Calculated properties

cubic CuAl in Pm3̄m, No. 221, constrained to the NiAl lattice
functional: EAM (force field)
Hill-averaged shear modulus G_H: 24.93 GPa
Young's modulus E in the Hill approximation: 67.11 GPa
elastic stiffness c11: 77.83 GPa
elastic stiffness c12: 70.00 GPa
elastic stiffness c44: 65.52 GPa
polycrystalline Poisson's ratio ν (Hill average): 0.346
observed: unstrained CuAl (C2/m): Young's modulus 155 GPa

L21 ScCu₂In
functional: SevenNet-0 (machine-learned potential)
V/N: 16.5 A^3/atom
observed: volume 16.09 Å³/atom (diffraction)

TaNbN2 in P3m1
functional: MACE-MPA-0 (machine-learned potential)
bulk modulus: 227 GPa

trigonal Ni₄Bi₃Sb in P3̄m1, No. 164, P3̄m1 ordered phase, 50% dissimilar pairs
functional: DFT-PBEsol
volumetric mass density: 11.11 g/cm3
mean nearest-neighbor separation: 2.608 Å
a-axis lattice constant: 4.048 Å
c: 20.71 Å

trigonal SnZrNb₂S₈ in P3m1, No. 156
functional: GFN1-xTB (tight binding)
remark: doubtful: it relaxed to a cell whose proportions differ from the given one's by over 8%
lowest optical-branch frequency at the BZ center (negative for an imaginary mode): -112.6 cm-1

rhombohedral ordered K₀.₅Li₀.₅TaO₃ in R3, No. 146, under uniaxial strain of +2% in the [0001] direction
functional: DFT-PBEsol
a-axis lattice constant: 5.523 Å
c: 14.17 Å
volumetric mass density: 6.708 g/cm3
mean nearest-neighbor separation: 2.013 Å
minimum first-shell coordination distance d_min of Ta: 1.913 Å
maximum distance from Ta to its first-shell neighbors: 2.094 Å

monoclinic ZrVMo₂ in P2/m, No. 10
functional: SevenNet-l3i5 (machine-learned potential)
remark: without LO-TO splitting
highest optical phonon frequency at Γ: 265 cm-1

tetragonal LaCu₂Si₂ in I4/mmm, No. 139, under uniaxial strain of +1.5% in the [110] direction
functional: DFT (LDA)
calculated bandgap energy: 0.00 eV
observed: unstrained LaCu2Si2 (ThCr2Si2 type, I4/mmm): band gap 0 eV (a metal, no gap)

Mg4SSe3 in Cm
functional: PET-MAD-S 1.6 (machine-learned potential)
V/N: 25.4 A^3/atom

orthorhombic bismuth tungsten oxide in Cmce, No. 64, under uniaxial strain of -1% in the [001] direction
functional: DFT-PBEsol
remark: doubtful
electron effective mass: 0.33 m0

trigonal TiSi₃C₄ in P3m1, No. 156
functional: DFT-PBE
electron effective mass: 0.99 m0

monoclinic ordered Mg₀.₃₇₅Zn₀.₆₂₅O in Pm, No. 6, under uniaxial strain of -1% in the [001] direction
functional: DFT (r2SCAN)
directionally averaged hole effective mass (harmonic mean): 0.969 m0
strain energy: 0.448 meV/atom
σ (uniaxial, tension positive): -1.157 GPa

orthorhombic KScTi₂O₆ in Amm2, No. 38, under an applied pressure of 10 GPa
functional: DFT-PBE
V/N: 11.3 A^3/atom

cubic FeNi₂Te₄ in Fd3̄m, No. 227
functional: DFT-PBEsol
volumetric mass density: 7.866 g/cm3
mean nearest-neighbor separation: 2.432 Å
a-axis lattice constant: 10.49 Å
mean Te-site bond distance (CN = 4): 2.516 Å

WMoO6 in P21/m, -2% biaxial strain in the (001) plane
functional: DFT-PBE
calculated minimum direct energy gap: 1.769 eV

tetragonal zirconium(IV) oxide, under an applied pressure of 5 GPa
functional: DFT-PBEsol
electron effective mass: 0.73 m0